Formula; Symmetry; Method; Volume [Å³/atom]; expt.
Mg3 Rh4 Ti1; P4/mmm; DFT-r2SCAN; 14.6; -
LaRuNiGa2; P4/nmm; MACE-MPA-0 (machine-learned potential); 18.6; -
Mg3Zn3SeO5; R32; MACE-MPA-0+D3(BJ) (machine-learned potential); 13.1; -
NbCoCuIn; F-43m; MACE-MPA-0 (machine-learned potential); 15.0; -
B2 NiMn; -; DFT-r2SCAN; 12.5; volume = 13.23 Å³/atom (diffraction)
O1 Zn2 Zr4; P-1; HSE12s; 17.6; -
ordered RbPt2Se0.5S2.5; Cm; DFT-HSE06; 25.1; -
Bi2 Cs1 F7; Cmmm; DFT-HSE06; 19.9; -
Ag1 Ba4 Cu3 Sb4 Sr4; P-43m; DFT-PBEsol; 31.5; -
Rh1 Ru1 Te4; P21/c; DFT-PBEsol; 21.8; -
Mg2 Mo4 Ni1 Rh5; I4/mmm; MACE-MPA-0 (machine-learned potential); 14.8; -
TiNb2Ru3; P-3m1; DFT-PBEsol; 15.0; -
Mo1 Pt4 V1; Pmmm; DFT-r2SCAN; 14.8; -
GeO; Pmn21; rVV10; 16.6; -
MoCrC; P3m1; DFT-r2SCAN; 11.2; -
Bi1 Mg8; I4/mmm; DFT-PBEsol; 23.3; -
ordered In0.5Ga0.5Se0.5S0.5; Ima2; PET-OMat-S (machine-learned potential); 25.6; -
Ge1 Hf3 Nb3 Si2; P-62m; DFT-r2SCAN; 17.8; -
Ge3 In1; I4/mmm; r2SCAN-L; 21.3; -
ordered Cd0.8Zn0.2Te; Cm; bond-order (force field); 32.6; -
Ga1 N1 Zr2; R-3m; DFT-PBEsol; 15.7; -
As1 Mg4 N1 Sb1; Cmcm; PET-OMAD-S (machine-learned potential); 18.2; -
Fe3Al; P63/mmc; DFT-PBEsol; 11.6; -
V6CrFe; P4/mmm; OFR2; 12.3; -